Computed values

When GeSiO4 [Cmmm] is calculated with DFT-PBEsol, the calculated electronic band gap is 2.90 eV.
We ran r²SCAN+D3(BJ)-ATM on the (11-20) surface of MgZn2O3 [P3m1] (8.2 Å film) and found that its E_surf is 1.41 J/m².
We ran MS2 on ordered Ge₀.₂₅Si₀.₇₅(112̄0) surface [R3m] (7.8-Å-thick slab passivated with hydrogen) and found that its VBM depth below vacuum is 5.01 eV.
We ran MACE-MPA-0 (machine-learned potential) on lutetium gallium aluminum oxide (LuGaAl₂O₆) [R3] and found that its average volume per atom is 10.1 A^3/atom.
We ran DFT-HSE06 on CuPt-ordered Ga₀.₅Al₀.₅As and found that its calculated minimum direct energy gap is 1.492 eV.
We ran DFT-PBEsol on the (110) surface plane of Ag-Pb-Sn compound AgPbSn [Fmmm] (t_film = 4.9 Å) (remark: doubtful: the k-mesh, or the interpolation on it, may be too coarse) and found that its electronic density of states near the Fermi level (within about 0.2 eV) is 0.561 states/eV per atom.
When the (001) surface plane of hafnium tin selenide (HfSnSe₄) [I4₁/a] (t_film = 10.3 Å) is calculated with PET-OMat-S (machine-learned potential), the E_surf is 0.33 J/m².
We ran DFT-PBE on aluminum hafnium zirconium carbide (Al₄HfZrC₅) [R3m] and found that its a-axis lattice constant is 3.341 Å and its c is 41.05 Å.
We ran DFT-PBE on ordered Hf₀.₅Zr₀.₅O₂(100) surface [I4̄m2] (t_film = 8.0 Å) and found that its electron affinity (EA) is 2.73 eV.
We ran HSE06@PBE on orthorhombic zinc monoantimonide(010) surface [Pbca] (t_film = 3.9 Å) and found that its VBM depth below vacuum is 4.89 eV.
We ran DFT-HSE06 on a Bi-for-S substitution (site 2 of 5) in Sn₃S₅Se [P3m1] (1-in-20 replacement) and found that its net μ_spin per cell is 1 Bohr magnetons and its maximum local spin moment is 0.376 Bohr magnetons.
When ordered Ta₀.₅Nb₀.₅Se₄(100) surface [P422] (t_film = 11.8 Å) is calculated with DFT-PBEsol, the electronic density of states near the Fermi level (within about 0.2 eV) is 0.406 states/eV per atom.
When ordered Si₀.₂₅Ge₀.₇₅O₂ [P3m1] is calculated with DFT (LDA), the formation energy from the elements is -2.06 eV per atom.
When a S-for-P substitution (site 2 of 4) in ordered In₀.₂₅Ga₀.₇₅P [R3m] (1-in-16 replacement) is calculated with DFT-PBE, the a-axis lattice constant is 3.994 Å, the c is 39.02 Å, the mean dopant–neighbour distance over the 4 closest atoms is 2.502 Å and the relative change in mean atomic volume is 1.123 %.
We ran DFT-HSE06 on wurtzite indium phosphide and found that its calculated max. energy gap near EF is 1.307 eV and its calculated HOMO-LUMO energy gap ΔEHL is 1.307 eV. As measured, InP (P63mc) has a band gap of 1.42 eV (nanostructure, 300 K, photoluminescence).
We ran DFT-PBE on the (001) surface plane of cobalt palladium silicide (CoPdSi₂) [P2₁] (t_film = 14.0 Å) and found that its nearest-neighbor distance averaged over all atoms is 2.349 Å, its film thickness (nucleus to nucleus) is 12.97 Å and its shortest interatomic distance is 2.255 Å.
We ran DFT-PBE on the (110) surface of YCu [Pm-3m] (7.3 Å film) and found that its vacuum work function is 3.23 eV.
We ran PET-OMAD-S (machine-learned potential) on CsCl-type YAu(110) surface (t_film = 12.7 Å) and found that its E_surf is 0.94 J/m².
We ran DFT-r2SCAN on yttrium indium gallium nitride (YInGa₂N₄) [I4̄] and found that its a-axis lattice constant is 4.895 Å and its c is 9.287 Å.
When ordered Si₀.₅Ge₀.₅ [R3̄m] (biaxial ε∥ = -1% in (0001) ∥ {111}_cubic) is calculated with AM05, the calculated max. energy gap near EF is 0.271 eV and the calculated HOMO-LUMO energy gap ΔEHL is 0.271 eV. Experimentally, Si0.5Ge0.5 (alloy, amorphous) has an optical gap of 1.45 eV (film, hydrogenated a-Si,Ge:H, about 50 at.% Ge, glow discharge, Tauc plot).
We ran HSE06@PBE on zinc oxide [F4̄3m] and found that its calculated max. energy gap near EF is 2.470 eV and its calculated HOMO-LUMO energy gap ΔEHL is 2.470 eV. Measurements on it find a band gap of 3.27 eV (zinc blende).
When ScGa2Al3N6 [Cm] is calculated with DFT-PBEsol, the compression modulus is 184 GPa.
When Cu3Ti-type Cu₃Sn(100) surface (t_film = 4.3 Å) is calculated with WC, the vacuum work function is 4.50 eV.
When the (100) surface of In2GaAs3 [Imm2] (8.4 Å film) is calculated with MACE-MPA-0 (machine-learned potential), the E_surf is 0.46 J/m².
When a neutral missing Al atom (4-fold site) in CaAl₂CGe [P3m1] (calculated in a cell of 30 atoms) is calculated with DFT-PBE, the max. displacement of host atoms is 0.416 Å.
When BaSrScTaO6 [F-43m] is calculated with DFT-PBE, the average volume per atom is 14.0 A^3/atom.
When a neutral missing Ti atom in rutile (titanium dioxide) (calculated in a cell of 48 atoms) is calculated with DFT-PBE, the mean radial shift ⟨Δr⟩ of the defect's first neighbours (negative if inward) is 0.199 Å and the max. displacement of host atoms is 0.436 Å.
We ran DFT-PBE on the (110) surface of rock-salt NaCl [Fm-3m] (10.0 Å film) and found that its electron affinity (EA) is 1.99 eV. In the lab, NaCl (Fm-3m) shows an electron affinity of 0.8 eV (published photoelectric threshold minus luminescence-excitation gap).
We ran LAK on W2MoN3 [Amm2] and found that its electronic density of states near the Fermi level (within about 0.4 eV) is 0.528 states/eV per atom.
We ran DFT-PBE on ordered In₁.₅Ga₀.₅SeS₂ [P1] and found that its formation energy from the elements is -0.47 eV per atom.
When the (010) surface plane of yttrium lead vanadium oxide (YPb₂VO₆) [Amm2] (t_film = 9.3 Å) is calculated with vdW-DF, the VBM depth below vacuum is 6.02 eV.
When a substitutional Bi impurity in sulfur [P3₂21] (1-in-27 replacement) is calculated with DFT-PBE, the net μ_spin per cell is 0.999 Bohr magnetons and the maximum local spin moment is 0.383 Bohr magnetons.